Calculated properties

## hcp Co (space group P6<sub>3</sub>/mmc, hexagonal)
MACE-MPA-0 (machine-learned potential) results
elastic constant C44: 78.39 GPa
Poisson's ratio (Hill average): 0.300
longitudinal speed of sound in a polycrystal: 6.006 km/s
transverse speed of sound in a polycrystal: 3.210 km/s
elastic Debye temperature: 481.9 K
lab value: C44 76 GPa (hcp, single crystal), Poisson's ratio 0.31 (polycrystal, 295 K), longitudinal speed of sound 5730 m/s (hcp, 293 K), transverse speed of sound 3000 m/s, Debye temperature 385 K (moderate-temperature value)

## MoPt2-type VPt<sub>2</sub> (space group Immm, orthorhombic), +2.4% biaxial strain in the (100) plane, other dimensions held
r2SCAN meta-GGA results
density of states within about 0.2 eV of the Fermi level: 0.670 states/eV per atom
mean Fermi velocity: 4.890 10⁵ m/s
energy relative to the unstrained cell: 30.34 meV/atom
mean in-plane stress, positive in tension: 13.34 GPa

## Cs2SnGeI6 (space group P4/m), -3% uniaxial strain along [001]
LAK results
calculated smallest direct gap: 0.543 eV
lab value: Cs2SnGeI6 (alloy, R3m): band gap 1.5 eV (film, optical absorption)

## LiCuS (space group F-43m, cubic), at 8 GPa
GW (G₀W₀@PBE) results
calculated smallest direct gap: 1.837 eV

## TaSiC<sub>2</sub> (space group P3m1, trigonal), +1.5% biaxial strain in the (0001) plane
DFT (PBE) results
volume: 12.6 Å³ per atom

## YInSnMoS8 (space group I-4m2), at 4.5 GPa
DFT (PBEsol) results
volume: 23.2 Å³ per atom

## CdZnSe2 (space group P-4m2)
Stillinger-Weber (force field) results
bulk modulus: 59 GPa

## NbZrTa<sub>2</sub>O<sub>8</sub> (space group P-4m2, tetragonal)
MACE-MPA-0 (machine-learned potential) results
lowest optical phonon at the zone centre (negative if imaginary): -129.4 cm⁻¹

## WTaAl<sub>10</sub> (space group P312, trigonal)
EAM (force field) results
volume: 16.8 Å³ per atom

## ordered Si<sub>0.5</sub>Ge<sub>2.5</sub>N<sub>4</sub> (space group Pm, monoclinic), +1.5% uniaxial strain along [001], other dimensions held
HSE06@PBE results
calculated band gap: 3.81 eV

## CoPd<sub>3</sub>GeSi<sub>3</sub> (space group Pm, monoclinic), at 2 GPa
DFT (PBE) results
calculated band gap: 0.00 eV

## Co<sub>7</sub>Cu<sub>3</sub> (space group P3m1, trigonal)
EAM (force field) results
bulk modulus: 159 GPa

## BaI<sub>2</sub> (space group P-62m, hexagonal)
PBE+D3 results
remark: doubtful: it includes the strain energy of another functional's geometry
energy relative to the Pnma structure: 5.80 meV/atom

## AlB2-type CrB<sub>2</sub>, at 8 GPa
DFT (PBE) results
volume: 7.4 Å³ per atom
lab value: CrB2 (P6/mmm) at ambient pressure: volume 7.82 Å³/atom (diffraction)

## ZnCo<sub>2</sub>Te<sub>4</sub> (space group Fd-3m, cubic)
PET-OMat-S (machine-learned potential) results
volume: 23.7 Å³ per atom

## ordered KAgSe<sub>0.5</sub>Te<sub>0.5</sub> (space group P4mm, tetragonal), +2.4% uniaxial strain along [001], other dimensions held
DFT (PBE) results
energy relative to the unstrained cell: 1.780 meV/atom
uniaxial stress, positive in tension: 0.752 GPa

## rock-salt NaF (space group Fm-3m, cubic), +1% biaxial strain in the (001) plane
r2SCAN meta-GGA results
volume: 12.1 Å³ per atom
lab value: unstrained NaF (Fm-3m): volume 12.44 Å³/atom (303 K, diffraction)

## PbGe<sub>7</sub> (space group P3m1, trigonal)
LAK results
formation energy: 0.12 eV per atom

## ordered Ge<sub>2.5</sub>Sn<sub>0.5</sub>N<sub>4</sub> (space group I-4, tetragonal)
DFT-LDA results
volume: 11.6 Å³ per atom

## Mo<sub>2</sub>Si<sub>5</sub>C<sub>7</sub> (space group R3m, rhombohedral), at 8 GPa
SevenNet-l3i5 (machine-learned potential) results
volume: 10.8 Å³ per atom

## Mn3Sn (space group P63/mmc)
DFT (PBE) results
density of states within about 0.2 eV of the Fermi level: 0.861 states/eV per atom
spin polarisation near the Fermi level: -1.32 %
largest spin moment on one atom: 1.745 μB
lab value: ordered moment 3 μB (hexagonal, AB-stacked breathing kagome, for Mn, neutron diffraction)

## LiLaAg<sub>4</sub>Ge<sub>4</sub> (space group P4mm, tetragonal)
DFT (PBE) results
calculated band gap: 0.00 eV

## Y2SSe2 (space group P-6m2)
HSE06@PBE results
calculated smallest direct gap: 2.650 eV

## ordered Hf<sub>0.5</sub>Zr<sub>0.25</sub>Ti<sub>0.25</sub>N (space group Cm, monoclinic), +3% biaxial strain in the (001) plane
DFT-LDA results
density of states within about 0.2 eV of the Fermi level: 0.370 states/eV per atom
energy relative to the unstrained cell: 33.15 meV/atom
mean in-plane stress, positive in tension: 15.90 GPa